Simulation summary

Within r2SCAN meta-GGA, CeNi2Al3 (P6/mmm) is found to have a V/N of 16.1 Å3/atom.

Within DFT (PBE), C15 Laves phase BaPd2 (Fd-3m) is found to have an E_f of -0.61 eV/atom.

Mo2P2O7 (C2/m) was studied in r2SCAN+U, where its calculated electronic band gap equals 3.53 eV.

tetragonal spinel copper(II) ferrite was studied in r2SCAN+U, where its crystal density equals 5.36 g/cc, its E_hull (compound itself excluded from the hull) equals 101 meV/atom and its electronic DOS g(E_F) equals 0.05 per eV per atom. In the lab, CuFe2O4 (spinel) shows a density of 5.42 g/cm³ (293 K).

Within HSE06+D3, LuBiO2Se (P2_1/m) is found to have a calculated smallest valence-to-conduction band separation at the same k-point of 3.31 eV and a crystal density of 9.13 g/cc.

Within DFT (PBE), PrFe2SiC (Cmcm) (no spin) is found to have a bulk elastic modulus of 160 GPa.

Within r2SCAN meta-GGA, Y2Co3 (Cmce) is found to have a magnetization M of 0.00 μB per atom.

NaBaTeF (P4/nmm) was studied in HSE06 hybrid DFT, where its calculated smallest valence-to-conduction band separation at the same k-point equals 3.56 eV.

LiAuF4 (I4/mcm) was studied in r2SCAN meta-GGA, where its crystal density equals 6.32 g/cc, its E_hull (compound itself excluded from the hull) equals 50 meV/atom and its cohesive energy equals 3.29 eV/atom.

Within r2SCAN+rVV10, Ag3HgCl6 (P21/c) is found to have a V/N of 22.9 Å3/atom.

Mn2OF3 (P-1) was studied in r2SCAN+U, where its magnetization M equals 0.00 μB per atom.

Co3MnO6 (R3) was studied in DFT (PBE), where its maximum local moment m_max equals 2.11 Bohr magnetons, its saturation magnetization equals 0.26 T, its absolute spin polarisation at the Fermi level equals 99 % and its FM stabilisation energy against the most favourable competing order equals 127.9 meV per magnetic atom.

Within DFT (PBEsol), Sr3Cu2H9 (P-3m1) is found to have a magnetization M of 0.00 μB per atom.

Within DFT (PBE), sodium chromium disulfide (R3m) is found to have a V/N of 18.1 Å3/atom. In the lab, NaCrS2 (R-3m) shows a volume of 17.67 Å³/atom (4 K, diffraction).

Within r2SCAN+rVV10, elpasolite Cs2NaScBr6 (Fm-3m) is found to have a crystal density of 4.09 g/cc and an E_hull (compound itself excluded from the hull) of -13 meV/atom.

K2HfSb2 (Ibam) was studied in r2SCAN meta-GGA, where its crystal density equals 4.16 g/cc and its cohesive energy equals 3.24 eV/atom.

ScPd6Bi (Fm-3m) was studied in r2SCAN meta-GGA, where its crystal density equals 11.30 g/cc, its E_hull (compound itself excluded from the hull) equals 28 meV/atom, its cohesive energy equals 4.39 eV/atom and its electronic DOS g(E_F) equals 0.30 per eV per atom.

Within DD-r2SCANH with spin-orbit coupling, CsHSO3 (R3m) is found to have a calculated electronic band gap of 10.51 eV.

Within r2SCAN+U+rVV10, NiTiF6 (R-3) is found to have a magnetization M of 0.00 μB per atom.

LaPtAl (P2_1/m) was studied in r2SCAN meta-GGA, where its crystal density equals 9.12 g/cc, its E_hull (compound itself excluded from the hull) equals 14 meV/atom, its cohesive energy equals 5.51 eV/atom and its electronic DOS g(E_F) equals 0.45 per eV per atom.

TlCdCrF5 (Pmmm) was studied in r2SCAN+U, where its maximum local moment m_max equals 2.93 Bohr magnetons, its saturation magnetization equals 0.00 T and its FM stabilisation energy against the most favourable competing order equals -24.1 meV per magnetic atom.

Within r2SCAN meta-GGA, BaReO2N (P4/mmm) (no spin) is found to have a crystal density of 9.52 g/cc, a cohesive energy of 5.75 eV/atom and an electronic DOS g(E_F) of 0.38 per eV per atom.

Bi2InTe3Cl3 (Cm) was studied in HSE06 hybrid DFT, where its calculated smallest valence-to-conduction band separation at the same k-point equals 2.47 eV and its calculated fundamental gap including spin–orbit effects equals 1.46 eV.

CsInTe2 (I4/mcm) was studied in HSE06 hybrid DFT, where its E_f equals -0.86 eV/atom.